Compound; Space group; System; Theory; Result; experiment
BaIn2; Imma; -; r2SCAN; resistivity at 300 K 44.4 μΩ cm; -
HfTaTc; P4/nmm; -; r2SCAN; formation energy -0.39 eV per atom; -
NbO2F; Imma; -; HSE06; theoretical least direct gap 2.72 eV; NbO2F (ReO3 type, Pm-3m): optical gap = 3.1 eV (diffuse reflectance)
TlInSiS4; I222; -; r²SCAN+rVV10; volume 26.4 Å³ per atom; TlInSiS4 (Pnma): volume = 26.02 Å³/atom (diffraction)
CsLa2Te3; R3m; -; PBEsol; "phonon-limited resistivity at 300 K along the best direction 54.73 μΩ cm; ratio of the highest to the lowest resistivity by direction 68.87; phonon-limited resistivity at 77 K by Ziman's formula 17.37 μΩ cm; rise of the phonon-limited resistivity with temperature at 300 K 0.34 % per K; Drude lifetime of the electrons at 300 K 11.5 fs; plasma energy in PBEsol 2.29 eV"; -
Li2PtH6; Fm-3m; -; G₀W₀@r²SCAN (with r²SCAN's spin-orbit coupling added); "theoretical least direct gap by G0W0 with spin-orbit coupling 6.46 eV; theoretical excess of the least direct gap over the band gap by G0W0 with spin-orbit coupling 1.53 eV"; -
ordered Sr0.5Ca0.5PbS2; P4mm; carriers: both; HSE06 with spin-orbit coupling where it matters; mean electron effective mass 0.28 electron masses; -
ordered Na0.5Li0.5MgAs; P-4m2; -; r2SCAN; electronic permittivity by r2SCAN 6.90; -
LaRh; Cmcm; -; r2SCAN; "density 8.51 g/cm³; energy above competing phases 44 meV/atom; cohesive energy 5.45 eV/atom; states at Fermi level 0.33 per eV per atom"; -
KPt2Se3; R-3m; temperature: 300; Boltzmann equation in PET-MAD, on a structure that the potential relaxed and DFT didn't; "share of the lattice thermal conductivity that is tunnelling between modes at 300 K by the Boltzmann equation in a learned potential 5 %; share of the heat-carrying phonons' scattering that is by four-phonon collisions at 300 K by the Boltzmann equation in a learned potential 8 %; free path beyond which half of the heat is carried at 300 K by the Boltzmann equation in a learned potential 34.1 nm"; -
LuCuTeSe; P3m1; -; r2SCAN; volume 25.0 Å³ per atom; -
quaternary Heusler MnCoNiSn; F-43m; -; r2SCAN; formation energy -0.22 eV per atom; -